DFT results

SevenNet-l3i5 (machine-learned potential) run on ReMoS₆ in P4/m finished: lowest optical phonon at the zone centre (negative if imaginary) = -133.2 cm⁻¹
DFT (LDA) run on PdF2-type MgF₂ finished: lowest optical phonon at the zone centre (negative if imaginary) = 117.1 cm⁻¹, mean electronic relative permittivity = 2.112, long-wavelength refractive index (mean over directions) = 1.453, birefringence (extraordinary less ordinary index) = 0.000; vs experiment: MgF2 (P42/mnm): size of the birefringence = 0.012 (single crystal, green light, optically positive); MgF2 (rutile, P42/mnm): electronic permittivity = 1.91; MgF2 (tetragonal, P42/mnm): refractive index = 1.38 (anisotropic)
MACE-MPA-0 (machine-learned potential) run on HfZrCN in P21/m finished: lowest optical phonon at the zone centre (negative if imaginary) = 109.0 cm⁻¹
DFT-PBEsol run on hexagonal close-packed Ni, (112̄0) biaxial strain, ε = -1.6% finished: lowest optical phonon at the zone centre (negative if imaginary) = 146.6 cm⁻¹
PET-OMat-S (machine-learned potential) run on LiPSe₂ in P4/mmm finished: lowest optical phonon at the zone centre (negative if imaginary) = -357.0 cm⁻¹
PET-OMAD-S (machine-learned potential) run on PbCdSTe in R3m finished: lowest optical phonon at the zone centre (negative if imaginary) = 63.95 cm⁻¹
SevenNet-0 (machine-learned potential) run on 2H-AuAlO2 in P63/mmc finished: lowest optical phonon at the zone centre (negative if imaginary) = 47.54 cm⁻¹
PET-MAD-S 1.6 (machine-learned potential) run on Mg2MoP2F in P-6m2 finished: lowest optical phonon at the zone centre (negative if imaginary) = 84.73 cm⁻¹
GFN1-xTB (tight binding) run on PtZrS₂Se₂ in Pm (remark: doubtful: it relaxed to a cell whose proportions differ from the given one's by over 8%) finished: lowest optical phonon at the zone centre (negative if imaginary) = 34.76 cm⁻¹
PBE+rVV10L run on ZrRu3C in Pm-3m, at 4 GPa finished: lowest optical phonon at the zone centre (negative if imaginary) = 166.3 cm⁻¹
DFT-PBEsol run on Al₅GaAs₆ in Pmm2 finished: lowest optical phonon at the zone centre (negative if imaginary) = 60.62 cm⁻¹, mean electronic relative permittivity = 10.15, long-wavelength refractive index (mean over directions) = 3.186
PET-OMat-S (machine-learned potential) run on NbEr in P6̄m2 finished: lowest optical phonon at the zone centre (negative if imaginary) = 62.62 cm⁻¹
PET-OMat-S+D3(BJ) (machine-learned potential) run on Mg₂SiO₄ in P3̄m1, (101̄0) biaxial strain, ε = -3% finished: lowest optical phonon at the zone centre (negative if imaginary) = 141.1 cm⁻¹
DFT-PBEsol run on PtSe₂, isolated sheet, uniaxial strain of +1% in the sheet plane, transverse to the shortest primitive vector finished: lowest optical phonon at the zone centre (negative if imaginary) = 176.7 cm⁻¹
DFT-r2SCAN run on FeBr₂, isolated sheet, +3% in-plane biaxial strain finished: lowest optical phonon at the zone centre (negative if imaginary) = 32.05 cm⁻¹
SevenNet-l3i5 (machine-learned potential) run on SnMgSi₂O₇ in C2 finished: lowest optical phonon at the zone centre (negative if imaginary) = 90.35 cm⁻¹
PET-OMat-S (machine-learned potential) run on Ga₂Co₆Mn₃Sb in P3̄m1 finished: lowest optical phonon at the zone centre (negative if imaginary) = 93.56 cm⁻¹
PET-OMat-S (machine-learned potential) run on B20 RuGe finished: lowest optical phonon at the zone centre (negative if imaginary) = 107.1 cm⁻¹
DFT-r2SCAN run on Li₃Ge in Fm3̄m finished: lowest optical phonon at the zone centre (negative if imaginary) = 218.8 cm⁻¹
DFT-PBEsol run on TiZrTe₄, isolated sheet, -1.2% in-plane biaxial strain (remark: doubtful) finished: lowest optical phonon at the zone centre (negative if imaginary) = -25.43 cm⁻¹
SevenNet-l3i5 (machine-learned potential) run on NiPd₂Ge₂Si in P4̄m2 finished: lowest optical phonon at the zone centre (negative if imaginary) = 42.44 cm⁻¹
DFT-PBEsol run on MgCaAsI in Pmm2 finished: lowest optical phonon at the zone centre (negative if imaginary) = 33.02 cm⁻¹
MACE-MPA-0+D3(BJ) (machine-learned potential) run on Al₄SbAs₃ in P4̄3m, +1.5% biaxial strain parallel to (001), zero out-of-plane strain finished: lowest optical phonon at the zone centre (negative if imaginary) = 87.07 cm⁻¹
DFT-r2SCAN run on cubic K₂SiF₆ finished: lowest optical phonon at the zone centre (negative if imaginary) = 68.93 cm⁻¹, mean electronic relative permittivity = 1.863, long-wavelength refractive index (mean over directions) = 1.365, birefringence (extraordinary less ordinary index) = 0.000; vs experiment: refractive index = 1.3391 (I1_1 type, at 589 nm)
PET-OMat-S (machine-learned potential) run on RuReV₂ in Fm3̄m, fixed Ta₂ReRu cell finished: lowest optical phonon at the zone centre (negative if imaginary) = 32.36 cm⁻¹
DFT-PBEsol run on BaTiO3 in Amm2, +3% biaxial strain in the (001) plane finished: lowest optical phonon at the zone centre (negative if imaginary) = -235.8 cm⁻¹, mean electronic relative permittivity = 5.987, long-wavelength refractive index (mean over directions) = 2.447; vs experiment: unstrained BaTiO3 (P4mm): electronic permittivity = 5.8 (from n squared); unstrained BaTiO3 (orthorhombic, Amm2): refractive index = 2.395 (at 589 nm, least principal value)
MACE-MPA-0+D3(BJ) (machine-learned potential) run on AgCuSe in Cmcm, +3.6% shear strain between [001] and [100] finished: lowest optical phonon at the zone centre (negative if imaginary) = 36.87 cm⁻¹
PBE+D3(BJ) run on 4H-CdI2 in P63mc finished: lowest optical phonon at the zone centre (negative if imaginary) = 15.93 cm⁻¹, mean electronic relative permittivity = 5.447, long-wavelength refractive index (mean over directions) = 2.334, birefringence (extraordinary less ordinary index) = -0.160; vs experiment: CdI2 (phase not stated): electronic permittivity = 4.3 (along c, infrared reflectivity), refractive index = 2.7 (at 600 nm), size of the birefringence = 0.2 (single crystal, at 650 nm, approximate, uniaxial negative)
MACE-MPA-0+D3(BJ) (machine-learned potential) run on ZnHgMgTe₃ in Cm finished: lowest optical phonon at the zone centre (negative if imaginary) = 31.30 cm⁻¹
PET-OMat-S (machine-learned potential) run on PtSnS₄, isolated sheet finished: lowest optical phonon at the zone centre (negative if imaginary) = 101.8 cm⁻¹
DFT-PBEsol run on BaF₂ in Pnma, fixed PbF₂ cell finished: lowest optical phonon at the zone centre (negative if imaginary) = 55.96 cm⁻¹, mean electronic relative permittivity = 2.756, long-wavelength refractive index (mean over directions) = 1.660; vs experiment: unstrained BaF2 (9-coordinated Ba, Pnma): refractive index = 1.518 (at 589 nm, mean over crystal directions if anisotropic); unstrained BaF2 (Fm-3m): electronic permittivity = 2.12 (295 K, infrared reflectivity)
rev-vdW-DF2 run on tetragonal BiOBr in P4/nmm, +1.5% strain along [100], no Poisson relaxation finished: lowest optical phonon at the zone centre (negative if imaginary) = 55.69 cm⁻¹